Calculated properties

compound  symmetry  system  functional  remark  result  lab value
(101̄0)-oriented 2H-SiC surface  P6₃mc, #186  5.4 Å film, hydrogen-capped  HSEsol  -  computed minimum vertical band gap 4.490 eV  bulk SiC (cubic, F-43m): smallest direct gap = 6.0 eV (300 K)
(001)-oriented orthorhombic CaCl₂ surface  Pnnm, #58  4.1 Å film  HSE06  -  electron affinity χ 2.09 eV  -
TaSiC₂  P3m1, #156  nitrogen at the carbon position (next to 3 Si and 1 Ta), under +4.5% of biaxial strain in the (0001) plane (on the ordered crystal's own axes), 25% N  PBEsol  -  DOS near E_F (about ±0.4 eV) 0.433 states/eV per atom  -
(110)-oriented γ-TaNO surface  -  3.7 Å film  MACE-MPA-0 (machine-learned potential)  -  γ_surf 0.84 J m⁻²  -
CaMn₂O₄  C2/c, #15  neutral manganese on the calcium site, 28-atom cell  PBE  -  mean radial displacement of the defect's first coordination shell (positive outward) -0.049 Å; maximum displacement of a host atom from its unrelaxed position 0.394 Å  -
(100)-oriented LaNiBN surface  P4/nmm, #129  3.7 Å film  r2SCAN  doubtful: it includes the strain energy of another functional's geometry  γ_surf 1.58 J m⁻²  -
MgSnAs₂  R3m, #160  copper at the magnesium position, 1 in 7  PBEsol  -  cell parameter a 4.245 Å; c-axis lattice parameter 20.74 Å; average distance from the dopant site to its 4 nearest neighbors 2.348 Å; relative change in volume per atom -2.174 %  -
β-Ge₃N₄  -  gallium at the germanium position, 1 in 12  r2SCAN  -  computed maximum gap around the Fermi energy 2.078 eV; computed occupied-unoccupied gap 0.000 eV  -
CdZn3O4  P3m1  neutral O vacancy (site 3 of 4), 32-atom cell  rVV10  -  computed maximum gap around the Fermi energy 0.827 eV; computed occupied-unoccupied gap 0.827 eV  CdZn3O4 (alloy, P63mc): band gap = 2.46 eV (film, near-band-edge luminescence)
(100)-oriented PdNiGe₂ surface  Pmn2₁, #31  8.8 Å film  PBEsol  -  work function 4.69 eV  -
Pb5Se3Te2  C2/m  (100) surface, 19.1 Å film  vdW-DF  -  electron affinity χ 3.84 eV  -
(101̄0)-oriented wurtzite InAs surface  P6₃mc, #186  14.9 Å film  HSE06+D3(BJ)  -  computed minimum vertical band gap 1.034 eV  InAs (wurtzite, P63mc): band gap = 0.44 eV (nanostructure, 300 K, polarized photocurrent spectroscopy)